Relaxed structures from a DFT study of interstitial Pt in ZnTe (F-43m)

They can include metastable forms and reference structures, such as a clean host or a free molecule. Learned potentials proposed many of the starting structures, and made any amorphous part.

A periodic cell (PtTe27Zn27, charge -1, net moment 1 μB), relaxed in r2SCAN+rVV10:
55
Lattice="9.1221 0 -9.1221 0 9.1221 -9.1221 9.1221 9.1221 0" pbc="T T T"
Te 10.662 10.611 -16.75
Te 13.676 13.715 -16.83
Te 16.754 16.712 -16.762
Zn 14.497 12.862 -14.489
Te 10.632 7.606 -13.674
Te 7.606 10.638 -13.684
Te 10.434 13.681 -13.71
Te 16.84 13.706 -13.677
Te 13.712 16.897 -13.704
Te 13.623 10.543 -13.617
Pt 13.009 14.254 -13.018
Zn 12.156 6.088 -12.158
Zn 15.24 15.195 -12.194
Zn 9.106 9.124 -12.136
Zn 12.117 12.095 -12.102
Te 16.747 10.608 -10.664
Te 10.682 16.685 -10.682
Te 10.634 4.565 -10.634
Te 7.573 7.607 -10.629
Te 13.674 7.601 -10.638
Te 4.578 10.639 -10.625
Te 10.584 10.642 -10.586
Te 7.605 13.674 -10.641
Te 13.715 13.685 -10.437
Zn 9.173 18.21 -9.172
Zn 6.152 2.972 -9.093
Zn 3.045 6.112 -9.051
Zn 9.115 6.113 -9.115
Zn 12.138 9.121 -9.111
Zn 6.17 9.2 -9.054
Zn 9.035 12.12 -9.033
Te 7.6 4.559 -7.603
Te 4.583 7.629 -7.592
Te 10.627 7.611 -7.578
Te 13.68 10.634 -7.607
Te 10.638 13.675 -7.605
Te 7.479 10.768 -7.474
Zn 6.152 0.037 -6.151
Zn 9.096 2.974 -6.153
Zn 9.057 9.198 -6.162
Zn 3.035 3.047 -6.077
Zn 0.039 6.095 -6.102
Zn 6.076 6.091 -6.076
Zn 12.191 6.087 -6.114
Zn 3.044 9.102 -6.078
Te 4.559 4.557 -4.56
Te 7.594 7.623 -4.585
Te 10.631 10.633 -4.577
Zn 3.048 0.064 -3.038
Zn 0.031 3.035 -3.043
Zn 6.078 3.048 -3.034
Zn 9.056 6.111 -3.041
Zn 6.082 9.093 -3.044
Zn 3.049 3.044 -0.022
Zn 6.099 6.088 -0.043
